Q: What does r2SCAN+D3(BJ) give for C9H5N [P-1]?
A: The volume is 10.8 Å³/atom.
When C9H5N (P-1) is measured, the volume is 11.28 Å³/atom (120 K, diffraction).